Simulation summary

According to PBE, Ir$_{2}$Co$_{2}$P (Ccc2) has an E$_{f}$ of -0.06 eV/atom.

At the PET-OMat-S (machine-learned potential) level, TaMnC (I$\bar{4}$m2) (remark: not the ground state) shows a G$_{Hill}$ of 63.78 GPa, a polycrystalline Young's modulus (Hill) of 157.7 GPa, an elastic stiffness coefficient c$_{11}$ of 343.3 GPa, an elastic stiffness coefficient c$_{12}$ of 108.3 GPa, an elastic stiffness coefficient c$_{13}$ of 23.45 GPa and an elastic stiffness coefficient c$_{33}$ of 98.02 GPa.

At the rev-vdW-DF2 level, Cs$_{2}$CdSnBr$_{2}$Cl$_{4}$ (I4/mmm) (remark: without LO-TO splitting) shows a highest optical phonon frequency at Γ of 242 cm^-1.

According to MACE-MPA-0 (machine-learned potential), lead hafnate (Pm$\bar{3}$m) (at the lattice parameters of PbTiO$_{3}$) has a longitudinal sound velocity v$_{l}$ (polycrystalline) of 6.143 km s⁻¹, a S-wave velocity of the polycrystalline material of 3.110 km s⁻¹ and a Θ$_{D}$ (elastic) of 446.5 K.

At the MACE-MPA-0 (machine-learned potential) level, FeNiB$_{2}$ (Imma) shows a mean atomic volume of 7.9 Å3/atom.

According to GFN1-xTB (tight binding), hexagonal-diamond germanium (+2% [11$\bar{2}$0] uniaxial strain) has a lowest optical phonon frequency at Γ (imaginary shown as negative) of 49.22 cm^-1.

According to PBE, an ultrathin sheet of antimony selenide has an ionisation energy of 5.21 eV.

According to r2SCAN, Pt3CoB4 (Pm) (remark: doubtful: it includes the strain energy of another functional's geometry) has an E$_{f}$ of -0.04 eV/atom.

At the PBEsol level, NaLaTi2O6 (I-42m) (-2.4% biaxial strain in the (001) plane) shows a strain energy per atom of 14.21 meV per atom and an avg. in-plane stress (+ = tension) of -8.251 GPa.

At the PBEsol level, K2PdCl4 (P4/mmm) shows an E$_{f}$ of -1.42 eV/atom. Experimentally, K2PdCl4 (P4/mmm) has a formation enthalpy of -1095 kJ/mol, or -1.621 eV/atom (298.15 K).

At the GW (G0W0 from LDA) level, scandium niobate (P$\bar{4}$m2) shows a calculated direct gap E$_{g}$,dir of 3.333 eV. Experiment gives ScNbO4 (monoclinic wolframite-type, P2/c) a band gap of 4.8 eV (powder, UV-vis diffuse reflectance).

According to WC, bcc molybdenum has an electronic density of states near the Fermi level (within about 0.2 eV) of 0.626 states/eV per atom and a Fermi velocity averaged over the Fermi surface of 7.926 10⁵ m/s.

At the PBE level, RbSn$_{2}$PCl$_{6}$ (P4/mmm) (under biaxial strain of -2.4% in the (100) plane) shows an electronic density of states near the Fermi level (within about 0.2 eV) of 1.395 states/eV per atom.

According to r2SCAN, W2MoGeSi5 (Cm) has an electronic density of states near the Fermi level (within about 0.2 eV) of 0.075 states/eV per atom.

At the HSE06 level, Cu$_{2}$InAlO$_{4}$ (P$\bar{3}$m1) (-1.5% [0001] uniaxial strain) shows a calculated direct gap E$_{g}$,dir of 3.293 eV.

At the LDA level, tin monoxide (Pmn2$_{1}$) (remark: doubtful: it includes the strain energy of another functional's geometry) shows a total energy with respect to the Cmce structure of -30.71 meV per atom.